We ran PBE on the iron cobalt silicide FeCo2Si (space group Fm-3m, #225) (remark: doubtful) and found that its density of states within about 0.2 eV of the Fermi level is 0.751 states/eV per atom and its spin polarisation near the Fermi level is -52.70 %. When the platinum nickel silicide Pt3Ni3Si2 (space group Pmmm, #47) is calculated with PBE, the density of states within about 0.2 eV of the Fermi level is 0.437 states/eV per atom. We ran revTPSS on the tantalum niobium nitride TaNb3N4 (space group R-3m, #166) (under 4 GPa) and found that its density of states within about 0.2 eV of the Fermi level is 0.429 states/eV per atom. We ran PBE on AlSn (space group P-6m2) (-4.5% uniaxial strain along [0001]) and found that its density of states within about 0.2 eV of the Fermi level is 0.387 states/eV per atom and its uniaxial stress, positive in tension is -5.387 GPa. We ran LDA on In2NP (space group P3m1, #156) ((10-10) in-plane biaxial strain of +1.6%) and found that its density of states within about 0.2 eV of the Fermi level is 0.131 states/eV per atom, its energy relative to the unstrained cell is 4.677 meV/atom and its mean in-plane stress, positive in tension is 2.390 GPa. When C2Ge2Si3Sn (space group Cm, #8) ((010) in-plane biaxial strain of +0.5%) is calculated with PBE, the density of states within about 0.2 eV of the Fermi level is 0.256 states/eV per atom, the energy relative to the unstrained cell is 0.371 meV/atom and the mean in-plane stress, positive in tension is 0.843 GPa. When GeNi4Si3 (space group R3, #146) is calculated with PW91, the density of states within about 0.2 eV of the Fermi level is 0.337 states/eV per atom. We ran LAK on Sr2Co2O5 (space group P4/mmm) and found that its density of states within about 0.2 eV of the Fermi level is 0.439 states/eV per atom, its spin polarisation near the Fermi level is -80.02 % and its largest spin moment on one atom is 2.828 μB. Experiment gives SrCoO2.5 (Ima2) an ordered moment of 3.12 μB (for Co, give or take 0.13, the larger of two, on the octahedral site, at 10 K, by neutron diffraction, on a powder). We ran PBEsol on NbO6PbSnZr (space group P4mm, #99) (under 5 GPa) (remark: doubtful) and found that its density of states within about 0.2 eV of the Fermi level is 0.198 states/eV per atom. We ran PBE on Pt2GeSi (space group Pmc21) (+2.4% uniaxial strain along [001], other dimensions held) and found that its density of states within about 0.2 eV of the Fermi level is 0.237 states/eV per atom. When CMoNTa (space group P3m1, #156) is calculated with revTPSS, the density of states within about 0.2 eV of the Fermi level is 0.265 states/eV per atom and the mean Fermi velocity is 3.650 10⁵ m/s. When the lutetium ruthenium boride LuRu3B2 (space group P6/mmm, #191) (+3% (0001) biaxial strain, out-of-plane dimension fixed) is calculated with rSCAN, the density of states within about 0.2 eV of the Fermi level is 0.664 states/eV per atom. We ran AM05 on CHf4N3 (space group Pm-3m, #221) (at the lattice parameters of Nb4CN3) and found that its density of states within about 0.2 eV of the Fermi level is 0.251 states/eV per atom. When the zirconium nickel silicide ZrNiSi2 (space group Pmn21, #31) (+1.6% (001) biaxial strain, out-of-plane dimension fixed) is calculated with LDA, the density of states within about 0.2 eV of the Fermi level is 0.274 states/eV per atom, the energy relative to the unstrained cell is 8.860 meV/atom and the mean in-plane stress, positive in tension is 6.247 GPa. When the titanium aluminum arsenide TiAlAs (space group Fdd2, #43) is calculated with optB88-vdW, the density of states within about 0.2 eV of the Fermi level is 0.353 states/eV per atom. When Hf2TiNbN4 (space group Cmmm) (+0.5% biaxial strain in the (001) plane) is calculated with LDA, the density of states within about 0.2 eV of the Fermi level is 0.402 states/eV per atom.